* trigonal Cd3HgSe2Te2 (P3m1): PET-OMat-S (machine-learned potential) (remark: without LO-TO splitting) highest zone-center phonon 172 cm⁻¹
* ZnTe (P6422), +1.5% uniaxial strain along [0001]: WC (remark: without LO-TO splitting) highest zone-center phonon 197 cm⁻¹; vs experiment: unstrained ZnTe (zinc blende, F-43m): highest zone-centre phonon = 177 cm⁻¹ (single crystal, 300 K, off-resonance Raman)
* CuSc2O (R3m): HSE06 hybrid DFT (remark: without LO-TO splitting) highest zone-center phonon 353 cm⁻¹
* trigonal Ca2SrO3 (P-3m1): DFT-LDA (remark: without LO-TO splitting) highest zone-center phonon 509 cm⁻¹
* tetragonal W2Al (I4/mmm), at the lattice parameters of V2Al: HSE06 hybrid DFT (remark: without LO-TO splitting) highest zone-center phonon 394 cm⁻¹
* monoclinic Sc3Tl2InSe6 (C2/m): r2SCAN meta-GGA (remark: without LO-TO splitting) highest zone-center phonon 267 cm⁻¹
* TlBiS2 (R3m): DFT (PBEsol) (remark: without LO-TO splitting) highest zone-center phonon 243 cm⁻¹
* monoclinic PtSSe (C2/m), (100) biaxial strain, ε = +2.4%: rVV10 (remark: without LO-TO splitting) highest zone-center phonon 298 cm⁻¹
* hexagonal Mg4Nb2O9 (P63/m): r2SCAN meta-GGA (remark: without LO-TO splitting) highest zone-center phonon 830 cm⁻¹
* cubic Ra2LaMoO6 (Fm-3m), (001) biaxial strain, ε = -0.5%: DFT (PBEsol) (remark: without LO-TO splitting) highest zone-center phonon 760 cm⁻¹
* tetragonal CsNaOsO4 (I-4), at the lattice parameters of RbNaOsO4: HSE06 hybrid DFT (remark: without LO-TO splitting) highest zone-center phonon 937 cm⁻¹
* orthorhombic BaSrCdAs2 (Cmc21), (001) biaxial strain, ε = -3%: HSE06 hybrid DFT (remark: without LO-TO splitting) highest zone-center phonon 194 cm⁻¹